Calculated properties

When monoclinic As1 Nb1 P3 W1 (Cm) is calculated with PET-OMAD-S (machine-learned potential), the mean atomic volume is 15.5 A^3/atom.
When monoclinic Ge3 N8 Si3 (Pm) is calculated with PET-OMat-S (machine-learned potential), the mean atomic volume is 11.6 A^3/atom.
When monoclinic Mo2 S1 Se3 (P2/m) is calculated with MACE-MPA-0+D3(BJ) (machine-learned potential), the mean atomic volume is 19.6 A^3/atom.
When hexagonal Al1 Ti1 (P-6m2) (at 8 GPa) is calculated with RPBE, the mean atomic volume is 15.9 A^3/atom.
When trigonal As2 Ga3 In3 N4 (P3m1) (+1.5% uniaxial strain along [0001]) is calculated with PET-MAD-S 1.6 (machine-learned potential), the mean atomic volume is 17.0 A^3/atom.
When tetragonal Cl6 K1 Te1 Tl1 (P4$_2$/mmc) (at 4.5 GPa) is calculated with PET-OMat-S (machine-learned potential), the mean atomic volume is 25.4 A^3/atom.
We ran DFT-PBEsol on rhombohedral N2 Ti1 Zr1 (R-3m) (+3% biaxial strain in the (0001) plane) and found that its mean atomic volume is 10.9 A^3/atom.
When 2H-AgGaO$_2$ is calculated with DFT-PBEsol, the mean atomic volume is 11.9 A^3/atom. Experiment gives AgGaO2 (Pna21) a volume of 13.59 Å³/atom (293 K, diffraction).
We ran DFT-r2SCAN on hexagonal C2 Ti1 V1 (P-6m2) and found that its mean atomic volume is 11.2 A^3/atom.
We ran DFT-PBE on In2PSb (R3m) (at 8 GPa) and found that its mean atomic volume is 27.4 A^3/atom.
We ran PBE+D3 on Cu2NI (C2) and found that its mean atomic volume is 20.1 A^3/atom.
We ran SevenNet-l3i5 (machine-learned potential) on KLiTa2O6 (R3) and found that its mean atomic volume is 12.9 A^3/atom.
We ran MACE-MPA-0 (machine-learned potential) on InGaAl2O6 (R3) (+1.5% uniaxial strain along [1-100]) and found that its mean atomic volume is 10.1 A^3/atom.
We ran SevenNet-l3i5 (machine-learned potential) on CdSnO3 (C2/m) (-1% biaxial strain in the (010) plane) and found that its mean atomic volume is 14.3 A^3/atom.
When θ-TaN (P-6m2) (+1.5% biaxial strain in the (0001) plane) is calculated with DFT-PBE, the mean atomic volume is 11.2 A^3/atom. In experiments on unstrained TaN (P-6m2), the volume is 10.78 Å³/atom (diffraction).
When rock-salt LaN (Fm-3m) is calculated with AM05, the mean atomic volume is 18.1 A^3/atom. Experiment gives it a volume of 18.50 Å³/atom (diffraction).